Computed values

crystal & space group & case & functional & remark & result & experiment \\
\hline
La3Fe4Al7 & #71 & - & PBE & - & lattice constant a 4.204 Å; lattice constant b 9.779 Å; lattice constant c 12.65 Å & - \\
B8 BaO & - & -2.4% uniaxial strain along [1-100], other dimensions held & vdW-DF & - & hole mass (harmonic mean over directions) 0.805 m_e; energy relative to the unstrained cell 4.309 meV/atom; uniaxial stress, positive in tension -2.709 GPa & - \\
MnMoSi2 & #4 & - & MACE-MPA-0 (machine-learned potential) & - & bulk modulus 159 GPa & - \\
Zr2TiGeO8 & Cm & at 5 GPa & r2SCAN & - & volume 13 Å³/atom & - \\
InNbO4 & #65 & +3.6% biaxial strain in the (010) plane & PBE & - & energy relative to the unstrained cell 48.25 meV/atom; mean in-plane stress, positive in tension 15.28 GPa & - \\
CaSrSn2Se6 & Imm2 & - & r2SCAN & - & density 4.978 g/cm³; mean distance to the nearest neighbour 2.770 Å; lattice constant a 7.331 Å; lattice constant b 10.49 Å; lattice constant c 7.277 Å; mean distance from the Ca site to its 5 nearest neighbours 2.992 Å & - \\
GaSe & - & 2D slab & HSE06 & - & electron affinity 3.3 eV & - \\
honeycomb Na2IrO3 & - & - & LDA & - & density of states within about 0.4 eV of the Fermi level 0.603 states/eV per atom; spin polarisation near the Fermi level -2.14 %; largest spin moment on one atom 0.043 μB & ordered moment 0.22 μB (single crystal, for Ir, single-crystal neutron diffraction) \\
rock-salt YN & #225 & - & PW91 & - & volume 15 Å³/atom & volume 14.50 Å³/atom (diffraction) \\
GaN & P63/mmc & - & RPBE & - & energy relative to the wurtzite structure 621.5 meV/atom & - \\
Ti2Ga & P63/mmc & at 7.5 GPa & PBE & without LO-TO splitting & top optical phonon 316 cm-1 & - \\
C11b NbSi2 & #139 & - & r2SCAN & - & volume 15 Å³/atom & NbSi2 (P6222): volume 14.60 Å³/atom (diffraction) \\